According to GGA-PBEsol, triclinic Co2NiPdSi4 (P1, triclinic) (periodic 2/2 multilayer) has an atomic volume of 11.5 Å³/atom.
At the GGA-PBEsol level, Ir2Sn2SeS (P-1) (4 + 4 superlattice) shows an atomic volume of 19.3 Å³/atom.
At the r²SCAN level, orthorhombic ordered Mo0.5W0.5Pt2 (Pmmm, orthorhombic) (periodic 1/1 multilayer) shows an atomic volume of 15.2 Å³/atom.
According to r²SCAN, rhombohedral AuCdPd4W2 (R-3m, rhombohedral) (periodic 1/1 multilayer) has an atomic volume of 15.9 Å³/atom.
At the GGA-PBEsol level, rhombohedral BaNi3 (R-3m, rhombohedral) shows an atomic volume of 18.7 Å³/atom.
According to GGA-PBEsol, monoclinic BaMgO4 (C2, monoclinic) has an atomic volume of 13.3 Å³/atom.
According to SG4, trigonal Mg2PbSe2SnTe2 (P3m1, trigonal) (periodic 2/2 multilayer) has an atomic volume of 30.6 Å³/atom.
According to EAM (force field), CuNi (P-3m1) (4 + 4 superlattice) has an atomic volume of 11.5 Å³/atom.
At the TPSS level, Ti3Si (Pmmn) shows an atomic volume of 15.3 Å³/atom.
According to LAK, rhombohedral ordered CsPbAs0.5P0.5 (R3m, rhombohedral) (periodic 1/1 multilayer) has an atomic volume of 39.2 Å³/atom.
At the GGA-PBEsol level, orthorhombic CoMoRhW (Pmmm, orthorhombic) (periodic 1/1 multilayer) shows an atomic volume of 13.5 Å³/atom.
In the lab, ZnO (P63mc) shows a volume of 11.90 Å³/atom (298 K, diffraction). According to rigid-ion Morse (force field), wurtzite ZnO (P63mc) has an atomic volume of 11.6 Å³/atom.
At the PET-OMAD-S (machine-learned potential) level, hexagonal Cu2Ga3Sc (P6/mmm, hexagonal) shows an atomic volume of 15.2 Å³/atom.
According to LDA, tetragonal PbSnTe2 (P4/mmm, tetragonal) (periodic 1/1 multilayer) has an atomic volume of 31.2 Å³/atom.
At the SevenNet-l3i5 (machine-learned potential) level, Hf3Zr3N2 (R-3) (2 + 2 superlattice) shows an atomic volume of 18.0 Å³/atom.
At the r²SCAN level, rhombohedral ordered Cd0.5Hg0.5S (R-3m, rhombohedral) shows an atomic volume of 20.7 Å³/atom.
At the EAM (force field) level, orthorhombic CoTaZr (Fmmm, orthorhombic) shows an atomic volume of 16.9 Å³/atom.
At the r²SCAN level, hexagonal PdRu (P-6m2, hexagonal) (periodic 3/3 multilayer) shows an atomic volume of 14.2 Å³/atom.
In the lab, KNbO3 (P4mm) shows a volume of 12.98 Å³/atom (diffraction). At the GGA-PBEsol level, tetragonal KNbO3 shows an atomic volume of 12.8 Å³/atom.
According to r²SCAN, rhombohedral Hf3Nb3Si2 (R32, rhombohedral) (periodic 1/1 multilayer) has an atomic volume of 17.8 Å³/atom.
As measured, Co3Ti (Pm-3m) has a volume of 11.38 Å³/atom (diffraction). According to r2SCAN+rVV10, L12 Co3Ti (Pm-3m, cubic) (remark: doubtful) has an atomic volume of 11.4 Å³/atom.
According to MACE-MPA-0 (machine-learned potential), monoclinic Rh2Ti (C2/m, monoclinic) has an atomic volume of 14.6 Å³/atom.
Measurements on Si (Fd-3m) find a volume of 20.02 Å³/atom (298 K, diffraction). At the Tersoff (force field) level, ST12 Si shows an atomic volume of 19.1 Å³/atom.
According to GGA-PBEsol, trigonal ordered GaSb0.5As0.5 (P3m1, trigonal) (periodic 1/1 multilayer) has an atomic volume of 25.6 Å³/atom.
At the HSE level, ZrTiO4 (Pmma) (2 + 2 superlattice) shows an atomic volume of 11.6 Å³/atom.
According to GGA-PBEsol, orthorhombic CNTi4 (Pmma, orthorhombic) (periodic 2/2 multilayer) has an atomic volume of 12.7 Å³/atom.
At the PET-MAD-S 1.6 (machine-learned potential) level, monoclinic Al4OsRu (P21/c, monoclinic) (periodic 2/2 multilayer) shows an atomic volume of 13.9 Å³/atom.
According to r²SCAN, orthorhombic ordered Sn0.125Ge0.125Si0.75 (P2221, orthorhombic) (periodic 2/2 multilayer) has an atomic volume of 22.0 Å³/atom.
At the BEEF-vdW level, tetragonal ordered RbSr0.5Ca0.5P (P-4m2, tetragonal) shows an atomic volume of 36.1 Å³/atom.
At the rev-vdW-DF2 level, trigonal ordered Hf0.5Ti0.5Br3 (P-31m, trigonal) shows an atomic volume of 29.0 Å³/atom.
According to r²SCAN, tetragonal ordered BaMo0.5W0.5O4 (I-4, tetragonal) (periodic 1/1 multilayer) has an atomic volume of 16.8 Å³/atom.
According to GGA-PBEsol, hexagonal HfInZr6 (P-6m2, hexagonal) has an atomic volume of 22.0 Å³/atom.